Calculated properties

## Heusler TiCo<sub>2</sub>Sn in Fm-3m, +2% uniaxial deformation along [110]
GGA-PBEsol results
total magnetic moment per atom: 0.5 μB per atom
expt.: unstrained TiCo2Sn (Fm-3m): saturation moment per atom 0.482 μB (at 4.2 or 5 K)

## HFeO<sub>2</sub> in P-1, external pressure of 2 GPa
PBEsol+U results
total magnetic moment per atom: 0.0 μB per atom

## Mn5SbO12 in C2/m, +1.2% biaxial strain in the (001) plane
PBE+D3(BJ) results
total magnetic moment per atom: 0.8 μB per atom

## BaFeO<sub>3</sub> in Pm-3m, spins antiparallel between neighbouring (110) planes
GGA-PBEsol results
total magnetic moment per atom: 0.0 μB per atom
expt.: BaFeO3 (cubic perovskite, Pm-3m): saturation moment per atom 0.7 μB (powder, in a saturating field, magnetisation)

## Bi2FeAlO6 in R3, -1.2% uniaxial strain along [1-100]
GGA-PBE results
remark: not the ground state
total magnetic moment per atom: 0.5 μB per atom

## FeTe, sheet
GGA-PBEsol results
total magnetic moment per atom: 1.2 μB per atom

## FePS<sub>3</sub> (iron phosphorus trisulfide) in C2/m, +1.5% biaxial strain parallel to (001)
HSEsol results
total magnetic moment per atom: 0.8 μB per atom

## GdAu<sub>2</sub> in P6/mmm, external pressure of 3 GPa
LDA+U results
total magnetic moment per atom: 2.4 μB per atom

## ilmenite-type manganese metastannate, -3% biaxial strain parallel to (0001)
DFT-LDA results
total magnetic moment per atom: 0.0 μB per atom

## MoReTe<sub>4</sub> in P-6m2
GGA-PBE results
total magnetic moment per atom: 0.1 μB per atom

## VS<sub>2</sub> (vanadium disulfide), two-dimensional structure
WC results
remark: doubtful
total magnetic moment per atom: 0.0 μB per atom

## TiV in Cmmm, lattice parameters set to TiNb values
GGA-PBE results
total magnetic moment per atom: 0.3 μB per atom

## VWN<sub>2</sub>Se<sub>2</sub> in P4/mmm, biaxially strained by +3% in the (001) plane, cell otherwise fixed
GGA-PBE results
total magnetic moment per atom: 0.2 μB per atom

## RbCrNb2O7 in Pmc21
PBE+U results
total magnetic moment per atom: 0.3 μB per atom

## FeCdIn8 in C222, +5.4% shear strain between [010] and [100]
GGA-PBEsol results
total magnetic moment per atom: 0.2 μB per atom

## Ni in Fm-3m
r2SCAN meta-GGA results
total magnetic moment per atom: 0.8 μB per atom
expt.: saturation moment per atom 0.6 μB (fcc)

## CuSnO<sub>2</sub> in Pmm2
DFT-LDA results
total magnetic moment per atom: 0.0 μB per atom

## Ba<sub>2</sub>TiVS<sub>6</sub> in P-3m1, +1% biaxial strain parallel to (0001)
r2SCAN meta-GGA results
total magnetic moment per atom: 0.1 μB per atom

## KLaRu<sub>2</sub>O<sub>6</sub> in P4/mmm, strained +2.25% in shear between [100] and [001]
GGA-PBE results
remark: doubtful
total magnetic moment per atom: 0.1 μB per atom

## MnFeC2O6 in R-3
GGA-PBEsol results
total magnetic moment per atom: 0.1 μB per atom

## LaFeBi in Pnma
GGA-PBE results
total magnetic moment per atom: 0.7 μB per atom

## CoAgAl<sub>2</sub> in P4/mmm
GGA-PBEsol results
total magnetic moment per atom: 0.1 μB per atom

## Mn<sub>2</sub>HfO<sub>4</sub> in P4<sub>1</sub>22
PBE+U results
total magnetic moment per atom: 0.0 μB per atom

## CuAu-I-type platinum manganese, +2% biaxial strain parallel to (001)
RPBE results
total magnetic moment per atom: 0.0 μB per atom

## RuCoNi in C2/m, +1.5% uniaxial deformation along [010]
GGA-PBEsol results
total magnetic moment per atom: 0.6 μB per atom

## La<sub>4</sub>AgNiO<sub>8</sub> in Cmmm
r2SCAN meta-GGA results
total magnetic moment per atom: 0.1 μB per atom

## honeycomb sodium iridate
r2SCAN meta-GGA results
total magnetic moment per atom: 0.2 μB per atom

## ScAgCoF6 in P321
PBE+U results
total magnetic moment per atom: 0.3 μB per atom

## cubic MnTi<sub>2</sub>O<sub>4</sub>, +0.5% uniaxial deformation along [110]
TPSS results
total magnetic moment per atom: 0.5 μB per atom

## TiCrNi2B2 in P-62m
GGA-PBE results
total magnetic moment per atom: 0.2 μB per atom

## Sr<sub>3</sub>ScCoO<sub>6</sub> in R-3c
r2SCAN meta-GGA results
total magnetic moment per atom: 0.0 μB per atom

## MnCd<sub>2</sub>Zn<sub>3</sub>O<sub>6</sub> in P3m1
GGA-PBE results
total magnetic moment per atom: 0.4 μB per atom